Computed values

ScNbO4 (Pc) by DFT (r2SCAN) (remark: doubtful: it includes the strain energy of another functional's geometry) => formation energy -3.36 eV/atom
gamma-GaSe by DFT (LDA) (remark: doubtful: it includes the strain energy of another functional's geometry) => formation energy -0.55 eV/atom; vs observed: GaSe (P-6m2): formation enthalpy = -159 kJ/mol (298 K)
Ti2Nb2CN3 (I4/mmm) by MS2 (remark: doubtful: it includes the strain energy of another functional's geometry) => formation energy -1.29 eV/atom
ordered Hf₀.₂₅Ti₀.₂₅Zr₀.₅O₂ (P4̄2m) by DFT (LDA) (remark: doubtful: it includes the strain energy of another functional's geometry) => formation energy -3.80 eV/atom
Ag4AuBi (C2) by PET-OMat-S (machine-learned potential) => formation energy 0.04 eV/atom
AgPS₃ (C2/m) by RPBE (remark: doubtful: it includes the strain energy of another functional's geometry) => formation energy -0.10 eV/atom
ordered In₀.₅Ga₀.₅Se₀.₇₅Te₀.₂₅ (Pm), two-dimensional crystal, layer count 1 by PET-MAD-S 1.6+D3(BJ) (machine-learned potential) => formation energy -0.53 eV/atom
NaLaZn₃CdP₄ (Pm) by DFT (LDA) (remark: doubtful: it includes the strain energy of another functional's geometry) => formation energy -0.54 eV/atom